{"compound": "tetragonal ZnCdSi2P4", "space_group": "I-4", "method": "r²SCAN", "formation enthalpy [eV per atom]": -0.33}
{"compound": "Zr2Rh3Pd3", "space_group": "Pmmm", "method": "r²SCAN", "formation enthalpy [eV per atom]": -0.76}
{"compound": "trigonal CrNaTe2", "space_group": "P-3m1", "method": "r²SCAN", "formation enthalpy [eV per atom]": -0.77}
{"compound": "ErUN2", "space_group": "P4/mmm", "method": "r²SCAN", "formation enthalpy [eV per atom]": -1.77}
{"compound": "rhombohedral Ti4NaTe8", "space_group": "R-3m", "method": "r²SCAN+rVV10", "formation enthalpy [eV per atom]": -0.86}
{"compound": "orthorhombic ScMgCsTe3", "space_group": "Cmcm", "method": "r²SCAN+rVV10", "formation enthalpy [eV per atom]": -1.34}
{"compound": "rhombohedral Ag3AsSe3", "space_group": "R3c", "method": "r²SCAN+rVV10", "formation enthalpy [eV per atom]": -0.12, "experimental value": "formation enthalpy = -101.8 kJ/mol (powder, 298 K, EMF with solid electrolyte)"}
{"compound": "orthorhombic Bi3GeS6", "space_group": "Cmc21", "method": "r²SCAN+rVV10", "formation enthalpy [eV per atom]": -0.33}
{"compound": "triclinic Cu20O40NAs7", "space_group": "P1", "method": "r²SCAN+U", "formation enthalpy [eV per atom]": -0.99}
{"compound": "orthorhombic Ga2FeMn", "space_group": "Pmmm", "method": "r²SCAN", "formation enthalpy [eV per atom]": -0.17}
{"compound": "CaHfSi2O7", "space_group": "C2", "method": "r²SCAN", "formation enthalpy [eV per atom]": -3.37}
{"compound": "Sc3GaO", "space_group": "Pm-3m", "method": "r²SCAN+rVV10", "formation enthalpy [eV per atom]": -1.68}
{"compound": "trigonal La4P2I3", "space_group": "P-3m1", "method": "r²SCAN+rVV10", "formation enthalpy [eV per atom]": -1.76}
{"compound": "α-PdBi2", "space_group": "C2/m", "method": "r²SCAN", "formation enthalpy [eV per atom]": -0.20}
{"compound": "rhombohedral Sn2Te2Se", "space_group": "R-3m", "method": "LDA", "formation enthalpy [eV per atom]": -0.26}
{"compound": "tetragonal AgBaTe2", "space_group": "P4/nmm", "method": "r²SCAN", "formation enthalpy [eV per atom]": -1.08}
{"compound": "tetragonal Sn2GaSb", "space_group": "I-42d", "method": "r²SCAN+rVV10", "formation enthalpy [eV per atom]": -0.02}
{"compound": "rhombohedral Sc3AsTe2", "space_group": "R-3m", "method": "PBEsol", "formation enthalpy [eV per atom]": -1.35}
{"compound": "Ho2GaTe", "space_group": "Cmcm", "method": "r²SCAN+rVV10", "formation enthalpy [eV per atom]": -1.19}
{"compound": "rhombohedral LuGaB2O6", "space_group": "R-3", "method": "r²SCAN+rVV10", "formation enthalpy [eV per atom]": -2.88}
{"compound": "rhombohedral BaZrB2O6", "space_group": "R-3c", "method": "HSE06", "formation enthalpy [eV per atom]": -3.07}
{"compound": "monoclinic Cu6La", "method": "r²SCAN", "formation enthalpy [eV per atom]": -0.11}
{"compound": "SnWO4", "space_group": "Pnna", "method": "r²SCAN+rVV10", "formation enthalpy [eV per atom]": -2.07, "experimental value": "SnWO4 (phase not stated): formation enthalpy = -1163 kJ/mol (298 K)"}
{"compound": "orthorhombic Mo4Y4O11", "space_group": "Pbam", "method": "r²SCAN", "formation enthalpy [eV per atom]": -2.96}